Ra2MgSeO6 in Fm-3m, no. 225
functional: HSE06 hybrid DFT
computed Eg^dir: 2.523 eV
Hill shear modulus: 56.57 GPa
Hill-averaged Young's modulus: 147.0 GPa
elastic stiffness constant C11: 152.0 GPa
elastic stiffness constant C12: 106.9 GPa
elastic stiffness constant C44: 102.8 GPa

Ag2CdGeS2Se2 in Fmm2, no. 42
functional: B1WC
computed Eg^dir: 1.103 eV

Ag2PbGeS2Se2 in C2
functional: PBEsol0
computed Eg^dir: 2.369 eV

Au2CdSiS4 in Pmn21
functional: DFT (PBEsol)
computed Eg^dir: 1.543 eV

magnesium cadmium lead phosphide MgCdPb2P4 in I-4, no. 82
functional: HSE06 hybrid DFT
computed Eg^dir: 0.636 eV

lithium yttrium lutetium fluoride LiYLuF7 in Amm2, no. 38
functional: HSE12
computed Eg^dir: 8.790 eV

Ca2GeS3 in P-3m1, no. 164
functional: B3PW91
computed Eg^dir: 2.991 eV

CdZn3SiO6 in R3m, no. 160
functional: DFT (PBEsol)
computed Eg^dir: 0.327 eV

PtN2O2 in R-3m, no. 166, at 2 gigapascals
functional: HSE06+D3
computed Eg^dir: 4.093 eV

yttrium scandium sodium oxide Y2ScNa3O6 in C2/m, no. 12
functional: vdW-DF2
computed Eg^dir: 4.500 eV

In3GaP3As in Cm, no. 8
functional: DFT-LDA
computed Eg^dir: 0.155 eV

Ba2CdCaSe4 in P2/m
functional: HISS
computed Eg^dir: 2.706 eV

Sr6SnO8 in Fm-3m
functional: r2SCAN meta-GGA
computed Eg^dir: 3.022 eV

Ga4PAs2Sb in Pmm2, no. 25
functional: DFT (PBEsol)
computed Eg^dir: 0.207 eV

GaAlN2 in R3m, +1.2% biaxial strain in the (0001) plane
functional: HSE06 hybrid DFT
computed Eg^dir: 3.776 eV

rubidium scandium sulfide RbScS2 in R-3m, no. 166
functional: HSE06 hybrid DFT
computed Eg^dir: 3.729 eV

InGa5P5Sb in P3m1, no. 156
functional: HISS
computed Eg^dir: 0.758 eV
hole effective mass mh* harmonically averaged over directions: 0.223 mₑ

cesium potassium antimonide CsK2Sb in Fm-3m, no. 225, (001)-plane biaxial strain: -2%
functional: DD-RSH-CAM
computed Eg^dir: 1.726 eV
experiment: CsK2Sb (cubic, AlCu2Mn type, Fm-3m): band gap = 1.0 eV (p-type)

strontium hafnium niobium oxide SrHfNb2O8 in P-3m1, no. 164, constrained to the SrHfV2O8 lattice
functional: TM
computed Eg^dir: 4.371 eV

Hg2AsI2 in P-1, no. 2, at 8 gigapascals
functional: HSE06+D3(BJ)
computed Eg^dir: 1.861 eV

SiGe3O8 in P-4, no. 81
functional: r²SCAN50
computed Eg^dir: 10.13 eV

cadmium aluminum oxide CdAl2O4 in Pnma, no. 62
functional: HSE06 hybrid DFT
computed Eg^dir: 4.447 eV

M'-type LuTaO4
functional: HSE06 hybrid DFT
computed Eg^dir: 6.119 eV

Al5P2As3 in I-4m2, no. 119, at 6 gigapascals
functional: HSE06 hybrid DFT
computed Eg^dir: 2.139 eV

strontium zirconium titanium oxide Sr2ZrTiO6 in C2/m, no. 12
functional: HSE06 hybrid DFT
computed Eg^dir: 4.228 eV

Ca3S2Te in P-3m1, no. 164
functional: HSE06 hybrid DFT
computed Eg^dir: 2.985 eV

zinc-blende MgSe in F-43m, no. 216, (111)-plane biaxial strain: +1.2%
functional: DD-RSH-CAM
computed Eg^dir: 4.121 eV
experiment: unstrained MgSe (zincblende, F-43m): band gap = 4.0 eV

GaAl4PAs4 in Imm2
functional: HSE06 hybrid DFT
computed Eg^dir: 2.199 eV
hole effective mass mh* harmonically averaged over directions: 0.252 mₑ
Hill shear modulus: 46.29 GPa
Hill-averaged Young's modulus: 115.9 GPa
νH: 0.252
Vickers hardness (empirical model): 6.989 GPa

delafossite CuGaO2 in R-3m, no. 166, (10-10)-plane biaxial strain: +0.5%
functional: HSE06 hybrid DFT
computed Eg^dir: 3.726 eV
E_strain: 0.688 meV atom⁻¹
direction-averaged in-plane stress σip (positive for tension): 1.992 GPa
experiment: CuGaO2 (Pna21): optical gap = 1.47 eV (at an unstated temperature, by diffuse reflectance, on a powder)

magnesium lead sulfide MgPb3S4 in P3m1, no. 156
functional: HSE06 hybrid DFT
computed Eg^dir: 2.146 eV

cadmium gallium oxide Cd2Ga2O5 in R3m, no. 160
functional: HSE06 hybrid DFT
computed Eg^dir: 1.471 eV
hole effective mass mh* harmonically averaged over directions: 1.785 mₑ

Sc3GaN4 in I4/mmm, on the lattice of Sc3InN4
functional: HSE06 hybrid DFT
computed Eg^dir: 1.717 eV